Crystal  Symmetry  System  Theory  Remark  Atomic volume [Å3/atom]  observed
CoCuC2  Amm2  at 3 GPa  SevenNet-0 (machine-learned potential)  doubtful: it relaxed to a cell whose proportions differ from the given one's by over 8%  7.5  -
Mg2SiO4  P-3m1, no. 164  -  rigid-ion Morse (force field)  -  10.8  Mg2SiO4 (Pnma): volume 10.33 Å³/atom (298 K, diffraction)
β-Ti  -  -  PET-OMAD-S (machine-learned potential)  -  16.5  volume 17.68 Å³/atom (298 K, diffraction)
ordered Ge0.75Si0.25  Cm, no. 8  +3% biaxial strain in the (001) plane  PET-MAD-S 1.6 (machine-learned potential)  -  23.0  -
Cu3SbSe4  R3m  at 1.5 GPa  PET-MAD-S 1.6 (machine-learned potential)  -  22.1  Cu3SbSe4 (I-42m) at ambient pressure: volume 22.59 Å³/atom (diffraction)
Mg2PBr  P-6m2, no. 187  -  PBEsol  -  24.2  -
In2Cu  P-3m1, no. 164  at 2 GPa  PBEsol  -  19.4  -
FePt2Cu  P4/mmm  -  PET-OMat-S (machine-learned potential)  -  14.0  -
Cu7MnAs4  Amm2, no. 38  -  PBE  -  14.6  -
PbAuNi2  Fm-3m, no. 225  -  MACE-MPA-0 (machine-learned potential)  -  15.8  -
β-AlLi  Fd-3m, no. 227  at 7.5 GPa  PET-OMat-S (machine-learned potential)  -  14.1  -
ordered W0.5Mo0.5Se2  P-6m2, no. 187  +1% biaxial strain in the (0001) plane  GFN1-xTB (tight binding)  doubtful: it relaxed to a cell whose proportions differ from the given one's by over 8%  19.7  -
L12-ordered AgCu3  -  -2% biaxial strain in the (001) plane  PBEsol  -  12.5  -
GaSc2N3  P-3m1, no. 164  -  PBEsol  -  10.6  -
Al2NP  P-4m2, no. 115  -  PBEsol  -  14.8  -
Ga2CuInO4  P-6m2, no. 187  -0.8% biaxial strain in the (10-10) plane  PBEsol  -  11.7  -
CrAgS2  C2/m, no. 12  -  PBEsol  -  18.0  CrAgS2 (R3m): volume 17.93 Å³/atom (4 K, diffraction)
ZrTiCl8  P2  -  PET-OMAD-S+D3(BJ) (machine-learned potential)  -  24.3  -
As  Pm-3m  -  AM05  -  19.4  As (R-3m): volume 21.52 Å³/atom (299 K, diffraction)
ordered AlP0.5As0.5  P3m1, no. 156  -  PBEsol  -  21.7  -
ZrSnTe4  P3m1  -  PBE+D3(BJ)  -  30.3  -
Ni4GdMg8  I4/mmm, no. 139  -  PBE+U  -  17.7  -
CoFe3  Cmmm, no. 65  -0.75% uniaxial strain along [001]  MEAM (force field)  -  11.5  -
SI2  P42/mnm  -  MACE-MPA-0+D3(BJ) (machine-learned potential)  -  36.9  -